Calculated properties

At the SCAN level, Sr2RuSnO6 (space group P4/mmm) (at 4 GPa) (remark: not the ground state) shows a density of states within about 0.2 eV of the Fermi level of 0.181 states/eV per atom.
At the GW (G₀W₀@PBE) level, α-caesium chloride (+1.5% equibiaxial strain in (001)) shows a computed band gap of 7.33 eV. When unstrained CsCl (Pm-3m) is measured, the band gap is 8.3 eV.
At the MACE-MPA-0 (machine-learned potential) level, ordered Ge1.5Si1.5N4 (space group R3) (+2.4% equibiaxial strain in (10-10)) shows an energy relative to the unstrained cell of 15.73 meV/atom and a mean in-plane stress, positive in tension of 9.476 GPa.
At the GGA-PBEsol level, HfMoNi (space group Imma) (-0.5% biaxial strain in the (001) plane) shows a lattice constant a of 4.914 Å, a lattice constant b of 5.008 Å, a lattice constant c of 7.525 Å, a density of 11.95 g/cm³, a mean distance to the nearest neighbour of 2.622 Å and a shortest distance from Mo to its first shell of neighbours of 2.457 Å.
At the r²SCAN level, Ga3Al3As5Sb (space group Cm) shows a shortest distance from Sb to its first shell of neighbours of 2.586 Å and a longest distance from Sb to its first shell of neighbours of 2.610 Å.
At the r²SCAN level, NaNiTi2O6 (space group C222) shows a net moment of 0.30 μB per atom.
According to r²SCAN, Hf2Zr3Ti3N8 (space group P2/m) (-4.5% equibiaxial strain in (001)) has a density of states within about 0.4 eV of the Fermi level of 0.302 states/eV per atom.
According to DFT-LDA, Pb3SO6 (space group Cmcm) has a mean electron mass of 0.69 electron masses.
At the PW91 level, Mg3NAs (space group Pnma) (remark: doubtful: it includes the strain energy of another functional's geometry) shows an energy of formation of -0.85 eV per atom.
At the PET-OMAD-S (machine-learned potential) level, Bi2CdS4 (space group I-42d) shows an energy of formation of -0.41 eV per atom.
According to r²SCAN, BaMn2O4 (space group Cmcm) has a largest spin moment on one atom of 3.780 μB.
According to GGA-PBE, Ni5Se8 (space group C2/m) has a density of states within about 0.4 eV of the Fermi level of 0.603 states/eV per atom.
At the r²SCAN+rVV10 level, AlB3N4 (space group Imm2) shows a computed band gap of 3.48 eV.
According to HSE06@PBE, a two-dimensional (2D) nanosheet of GeBrI (remark: doubtful) has an ionization potential of 6.73 eV.
According to r²SCAN, Ta6CN2 (space group P312) (remark: doubtful: it includes the strain energy of another functional's geometry) has an energy of formation of -0.94 eV per atom.
According to GGA-PBE, Sr2HfNbO6 (space group P4/mmm) has a density of states within about 0.2 eV of the Fermi level of 0.277 states/eV per atom.
At the PBE+D3(BJ) level, Se (elemental selenium) (space group Pm-3m) shows a volume of 21.8 Å³ per atom. In experiments on Se (P21/c), the volume is 29.25 Å³/atom (150 K, diffraction).
According to vdW-DF-cx, InAl2GaP3Sb (space group P1) (cell parameters taken from InAl2GaAs3Sb) has a mean electron mass of 0.08 electron masses.
According to GGA-PBEsol, Sc4N3F3 (space group C2) has a computed smallest direct gap of 2.121 eV.
At the GGA-PBEsol level, KAg3Se2 (space group C2/m) (+2.4% equibiaxial strain in (010)) shows a longest distance from Se to its first shell of neighbours of 2.734 Å and a strain normal to the (010) plane of -1.591 %.
At the SevenNet-l3i5 (machine-learned potential) level, B2 ScRu (space group Pm-3m) (-3% uniaxial strain along [110]) shows a volume of 16.5 Å³ per atom. As measured, unstrained ScRu (Pm-3m) has a volume of 16.43 Å³/atom (diffraction).
At the CHGNet 0.3.0 (machine-learned potential) level, Ge2Sb2Te5 (space group Cm) (+3% biaxial strain in the (001) plane) shows a volume of 32.2 Å³ per atom.
At the optB86b-vdW level, antifluorite cuprous selenide shows a computed band gap of 0.00 eV. Measurements on it find a band gap of 1.4 eV (cubic, indirect).
At the GGA-PBEsol level, ordered FeSn0.25Ge1.75 (space group Amm2) shows a net moment of 0.38 μB per atom.